Computed values

* Ni6SiGe (R-3m): r2SCAN cell volume per atom 10.7 Å^3/atom
* D8m pentatungsten trisilicide, at 6 gigapascals: HSE06 cell volume per atom 13.9 Å^3/atom
* MgHgZn2S4 (I-42m): r2SCAN cell volume per atom 21.8 Å^3/atom
* Mn6FeGaO2 (Fm-3m): PET-OMat-S (machine-learned potential) cell volume per atom 16.2 Å^3/atom
* MgHg2SSe2 (P3m1): BEEF-vdW cell volume per atom 23.2 Å^3/atom
* copper barium tin sulfide (BaCu2SnS4) (I222): r2SCAN cell volume per atom 24.3 Å^3/atom
* SiSSe (Pmm2): r²SCAN+D3(BJ) cell volume per atom 22.8 Å^3/atom
* Pb3SeTe2 (Immm): r2SCAN cell volume per atom 33.1 Å^3/atom
* Cd2InSbO6 (R3): PBEsol+D3(BJ) cell volume per atom 12.6 Å^3/atom
* carbon dioxide (CO2) (P42/mnm), at 4 gigapascals: r²SCAN+rVV10 cell volume per atom 11.0 Å^3/atom; vs lab value: CO2 (Pa-3) at ambient pressure: volume 14.82 Å³/atom (150 K, diffraction)
* Hf6AlGaN (F-43m): PBEsol cell volume per atom 18.0 Å^3/atom
* LuPdSn2 (P4/nmm): PBEsol cell volume per atom 21.5 Å^3/atom
* Fe8InGaAl6 (Fmmm), spin-unpolarized: PBEsol cell volume per atom 12.0 Å^3/atom
* K2Ag2TiS4 (C2): r2SCAN cell volume per atom 25.9 Å^3/atom
* Ta4Fe3 (P6/mmm): r2SCAN cell volume per atom 15.0 Å^3/atom
* CuAl2S3I (Cm), +4.5% uniaxial strain parallel to [100]: PBEsol cell volume per atom 22.3 Å^3/atom
* MgB2SiN4 (I-42m): r2SCAN cell volume per atom 8.1 Å^3/atom
* BiGaN2 (P3m1), at 3 gigapascals: PBEsol cell volume per atom 15.1 Å^3/atom
* famatinite Cu3SbS4, -1.6% uniaxial strain parallel to [110]: r2SCAN cell volume per atom 19.2 Å^3/atom; vs lab value: unstrained Cu3SbS4 (I-42m): volume 19.49 Å³/atom (diffraction)
* B2 lead(II) sulfide: r2SCAN cell volume per atom 24.0 Å^3/atom; vs lab value: PbS (Fm-3m): volume 25.91 Å³/atom (150 K, diffraction)
* Mn3Fe3PtCo (P4mm), +0.75% biaxial strain in the (001) plane: PBEsol (remark: doubtful) cell volume per atom 11.2 Å^3/atom
* PdAgBr6 (C2/m): rev-vdW-DF2 cell volume per atom 28.2 Å^3/atom
* Zr6FeIn5 (Immm): PBEsol cell volume per atom 20.4 Å^3/atom
* Ba2Ru3O8 (C2/m): r2SCAN cell volume per atom 14.8 Å^3/atom